Simulation summary

* FeLi2S3 (C2/m, monoclinic): DFT (PBEsol) net magnetization 0.33 μ_B/atom
* PdTe2 (Pbca), at 1 GPa: DFT (PBEsol) volume 23.4 Å^3/atom; vs expt.: PdTe2 (P-3m1) at ambient pressure: volume 23.90 Å³/atom (113 K, diffraction)
* hexagonal La2O3 (P-3m1, trigonal): DFT (PBE) (remark: without LO-TO splitting) highest-frequency Γ mode without LO–TO splitting 427 cm-1; vs expt.: highest zone-centre phonon 408 cm⁻¹ (single crystal, Raman spectroscopy)
* Al2SeTe (R3m, rhombohedral): PET-OMAD-S+D3(BJ) (machine-learned potential) isotropic shear modulus μ (Hill approximation) 18.65 GPa, Young's modulus E in the Hill approximation 47.37 GPa, single-crystal elastic constant C11 82.41 GPa, single-crystal elastic constant C12 23.82 GPa, single-crystal elastic constant C13 13.43 GPa, single-crystal elastic constant C33 52.76 GPa
* Al5PSb4 (R3m, rhombohedral): PET-OMat-S (machine-learned potential) E_form -0.19 eV per atom
* MoO12W3 (I4mm, tetragonal), -1.5% biaxial strain in the (100) plane: PET-OMat-S (machine-learned potential) strain energy 10.18 meV per atom, mean in-plane stress σ∥ (positive = tensile) -8.021 GPa
* CoGeNiSi (Pm, monoclinic), +2% uniaxial strain along [001]: DFT (PBE) calculated bandgap 0.00 eV
* Al7Bi4CrO18 (P2, monoclinic): PBE+U cell length a 7.808 Å, lattice parameter b 5.819 Å, lattice parameter c 8.277 Å, conventional unit cell angle β 90.10 degrees
* Ag2GeS3 (Cmc21): DFT (PBEsol) volume 21.6 Å^3/atom; vs expt.: volume 22.06 Å³/atom (diffraction)
* CsInS2 (I4/mcm, tetragonal): DFT (PBEsol) B0 24 GPa
* Se3TeW2, 2D slab, +1.5% uniaxial strain in its plane, at right angles to a shortest lattice vector: HSE06@PBE (remark: doubtful) electron affinity 3.33 eV
* sillimanite (Al2O5Si) (Pnma, orthorhombic), +1% uniaxial strain along [001]: PBE+D3 calculated Eg^dir 5.191 eV; vs expt.: unstrained Al2O5Si (Pnma): band gap 9.1 eV (single crystal, XPS valence edge plus core-level electron energy loss onset)
* Cl2Mn (Fm-3m, cubic): DFT-LDA (remark: not the ground state) maximum site-projected spin moment 4.528 μ_B, ΔE relative to R-3m 253.0 meV per atom
* AsSSbTe2 (R3m, rhombohedral): PBE+D3(BJ) volume 26.0 Å^3/atom
* NaCaCoF6 (C2/c): PBE+U cell length a 5.502 Å, lattice parameter b 9.400 Å, lattice parameter c 9.665 Å, conventional unit cell angle β 90.10 degrees
* AlGa5Sb6 (P31m, trigonal): DFT-LDA (remark: without LO-TO splitting) highest-frequency Γ mode without LO–TO splitting 311 cm-1
* N2NbTa (P-6m2, hexagonal): PET-OMAD-S (machine-learned potential) isotropic shear modulus μ (Hill approximation) 180.2 GPa, Young's modulus E in the Hill approximation 451.6 GPa, single-crystal elastic constant C11 527.4 GPa, single-crystal elastic constant C12 202.3 GPa, single-crystal elastic constant C13 187.8 GPa, single-crystal elastic constant C33 538.5 GPa
* Ga6AlInP8 (Pm): GFN1-xTB (tight binding) volume 22.6 Å^3/atom
* GeSSe, 2D slab, on the lattice of SnSSe: hybrid DFT (HSE06) calculated Eg^dir 1.408 eV
* ZrWN2 (P-3m1): SevenNet-l3i5 (machine-learned potential) E_form -0.73 eV per atom
* 2H-Te2W: DFT-LDA lowest zone-center optical phonon frequency (negative if imaginary) 29.84 cm-1
* Co3Ni4Ge4 (P3m1): DFT-LDA (remark: doubtful: it includes the strain energy of another functional's geometry) E_form -0.19 eV per atom
* Nb2S3Te (P3m1): PBE+D3(BJ) volume 20.2 Å^3/atom
* NaCu2Br3 (Cmcm): DFT (r2SCAN) volume 26.0 Å^3/atom